Simulation summary

HSEsol run on Sn2Ge2SSe3, two-dimensional (2D) nanosheet, +0.5% biaxial strain in its plane finished: calculated bandgap energy = 1.39 eV
PBE run on ordered Si0.5Ge0.25Sn0.25 (P3m1, no. 156), -3% biaxial strain in the (0001) plane finished: strain energy per atom = 22.27 meV atom⁻¹, mean in-plane stress σ∥ (positive = tensile) = -4.957 GPa
PBE run on GeSb2S4 (I-4m2, no. 119) finished: crystal density = 4.502 g/cm3, mean nearest-neighbour distance = 2.715 Å, lattice parameter a = 5.490 Å, lattice parameter c = 10.88 Å, average distance from the S site to its first coordination shell = 2.736 Å
rev-vdW-DF2 run on SnTe (Cmcm, no. 63), -0.5% uniaxial strain along [100] finished: lattice parameter a = 4.487 Å, b-axis length = 12.38 Å, lattice parameter c = 4.580 Å, crystal density = 6.431 g/cm3, mean nearest-neighbour distance = 2.946 Å, min. Te–1NN distance = 2.946 Å [experiment: unstrained SnTe (rock salt, Fm-3m): density 6.44 g/cm³ (300 K)]
PBE run on TiWO5 (Pmm2, no. 25), -1.6% uniaxial strain along [010] finished: mean atomic volume = 13.4 Å^3/atom
PBEsol run on Cu2InAlTe4 (I-4, no. 82) finished: direction-averaged hole mass mh (harmonic mean) = 0.143 m0
PET-OMat-S (machine-learned potential) run on Ba2AgAuP2 (P-6m2, no. 187) (remark: without LO-TO splitting) finished: highest Γ-point phonon frequency = 203 cm-1
HSE06 run on ZnSnBr6, two-dimensional (2D) nanosheet finished: calculated bandgap energy = 3.04 eV
PBE run on Ga3AlPAs3 (Amm2, no. 38), +0.8% uniaxial strain along [010] finished: effective mass of electrons = 0.05 m0
rVV10 run on PdPbBi (I4mm, no. 107), +1.5% biaxial strain in the (001) plane finished: calculated bandgap energy = 0.00 eV
SevenNet-l3i5+D3(BJ) (machine-learned potential) run on ordered In0.5Ga0.5N (P-4m2, no. 115) finished: lowest zone-centre optic mode frequency (negative when imaginary) = 147.0 cm-1
r²SCAN run on Pb2HfTiO6 (I4mm, no. 107), at 5 GPa finished: direction-averaged hole mass mh (harmonic mean) = 0.508 m0
r²SCAN run on FeSi (P63/mmc, no. 194), started as wurtzite finished: density of states N(E) averaged over approximately EF ± 0.2 eV = 0.627 states/eV per atom, avg. Fermi velocity vF = 4.165 10⁵ m/s, spin polarization around the Fermi energy = -45.49 %, largest local magnetic moment (spin contribution) = 2.157 Bohr magnetons
r²SCAN run on wurtzite ZnS, started as wurtzite finished: mean atomic volume = 19.6 Å^3/atom [experiment: volume 19.81 Å³/atom (diffraction)]
HSE06@PBE run on SnGeSTe (R3m, no. 160), +3.38% shear strain between [1-100] and [0001] finished: calculated minimum direct band gap = 0.457 eV
B3LYP run on β-Mn2V2O7 (C2/m), +2% biaxial strain in the (100) plane finished: largest local magnetic moment (spin contribution) = 4.440 Bohr magnetons [experiment: unstrained Mn2V2O7 (alpha, triclinic, P-1): ordered moment 5.19 μB (single crystal, for Mn, 4 K, single-crystal neutron diffraction refinement)]
PBEsol run on Cs2Ge2Cl3Br3 (Cm), +1.2% biaxial strain in the (001) plane finished: calculated bandgap energy = 0.38 eV
PBE run on PbRuSe4 (Cmmm) finished: formation energy from the elements = 0.06 eV atom⁻¹
LDA run on tetragonal AgGaS2, +2% biaxial strain in the (001) plane finished: lattice parameter a = 5.702 Å, lattice parameter c = 10.19 Å, crystal density = 4.849 g/cm3, mean nearest-neighbour distance = 2.340 Å, min. Ga–1NN distance = 2.292 Å, longest Ga–X distance (X = first-shell neighbor) = 2.292 Å [experiment: unstrained AgGaS2 (I-42d): a = 5.755 Å; unstrained AgGaS2 (chalcopyrite, I-42d): density 4.72 g/cm³ (X-ray)]
MACE-MPA-0 (machine-learned potential) run on NbMo (Cmmm, no. 65), -2% biaxial strain in the (001) plane finished: lowest zone-centre optic mode frequency (negative when imaginary) = 169.5 cm-1
PBEsol run on ordered NaCl0.75Br0.25 (P4/mmm, no. 123) finished: formation energy from the elements = -1.66 eV atom⁻¹
PBEsol run on MnTa (Pmmn, no. 59) (remark: not the ground state) finished: density of states N(E) averaged over approximately EF ± 0.4 eV = 1.273 states/eV per atom, spin polarization around the Fermi energy = -14.98 %, largest local magnetic moment (spin contribution) = 2.460 Bohr magnetons
PET-OMat-S (machine-learned potential) run on BiSbSe2Te, sheet (remark: without LO-TO splitting) finished: highest Γ-point phonon frequency = 177 cm-1
PBEsol run on NbWO5 (I4mm), at 6 GPa finished: lattice parameter a = 5.225 Å, lattice parameter c = 8.999 Å, crystal density = 4.823 g/cm3, mean nearest-neighbour distance = 1.852 Å, min. Nb–1NN distance = 1.866 Å, longest Nb–X distance (X = first-shell neighbor) = 1.916 Å